Q: What does HSE06 give for YInV₂O₈ [I4̄m2, no. 119]?
A: The average electron effective mass is 1.82 mₑ.

Q: What does MS0 give for the dizirconium carbide(101̄1) surface [R3̄m, no. 166] (film 11.3 angstroms in thickness)?
A: The density of states within about 0.2 eV of the Fermi energy is 0.592 states/eV per atom.

Task: estimate the PBEsol result for a neutral P vacancy in K₄PtP₂ [R3̄m, no. 166] (28-atom cell, chemical potentials of the pure elements).
Answer: ΔEf 1.8 eV

Q: What does HSE06 give for ScTi₂InC [P4/mmm, no. 123]?
A: The density of states within about 0.4 eV of the Fermi energy is 0.484 states/eV per atom.

Q: What does r²SCAN give for WRh₃Al₂ [P4/mmm, no. 123]?
A: The atomic volume is 14 Å³ per atom.

Task: estimate the SCAN+rVV10 result for Ga-site Si (site 2 of 4) in InGa₄AlP₆ [Pmm2, no. 25] (1 out of 8) (remark: doubtful: it includes the strain energy of another functional's geometry).
Answer: ΔE_sub 1.5 eV

Task: estimate the HSEsol result for ordered SiSbTe₁.₅S₁.₅ [P1, no. 1].
Answer: median optical transition energy 3.243 eV

Task: estimate the rev-vdW-DF2 result for HfSHBr [R3m, no. 160].
Answer: atomic volume 18 Å³ per atom

Task: estimate the vdW-DF-C09 result for a neutral Cu-on-Zn antisite (5-fold site) in Ca2Cu4Zn3Al [P-4m2] (30-atom cell).
Answer: density of states within about 0.4 eV of the Fermi energy 0.438 states/eV per atom

Experimentally, BaS3 (P-421m) has a band gap of 2.6 eV (film, 295 K, optical transmission).
Q: What does LDA give for La substituting for Ba (10-fold site) in BaS3 [P21212] (1 in 8) (remark: doubtful)?
A: The computed largest gap near EF is 0.739 eV.

Task: estimate the r²SCAN+SOC result for the Zr₄SiC₂P(112̄0) surface [P6̄m2, no. 187] (film 6.7 angstroms in thickness).
Answer: density of states within about 0.2 eV of the Fermi energy 0.506 states/eV per atom

Task: estimate the r²SCAN+D3(BJ) result for ZrSnS₂Se₂ [C2/m, no. 12].
Answer: length of lattice vector a 13.68 Å, unit-cell parameter b 3.728 Å and c lattice constant 6.570 Å

Q: What does r²SCAN give for a neutral Hf-on-Ni antisite defect in Hf₄NiGe [I422, no. 97] (24-atom cell, chemical potentials of the pure elements)?
A: The ΔEf is 2.0 eV.

Q: What does LDA give for Cs3KNa2P3H3 [R3] (remark: doubtful: it includes the strain energy of another functional's geometry)?
A: The enthalpy of mixing ΔH_mix from the P3m1 end members CsNaPH and CsKPH is 0.862 meV/atom.

Task: estimate the HSE06 result for a neutral Sn-on-Ge antisite defect (site 1 of 2) in ordered Sn₀.₃₇₅Ge₀.₂₅Si₀.₃₇₅ [Pmm2, no. 25] (32-atom cell, chemical potentials of the pure elements) (remark: doubtful: it includes the strain energy of another functional's geometry).
Answer: ΔEf 0.0 eV

Q: What does PET-MAD-S 1.6 (machine-learned potential) give for the neutral C self-interstitial in Hf₂CN [R3m, no. 160] (28-atom cell, chemical potentials of the pure elements)?
A: The ΔEf is 1.2 eV.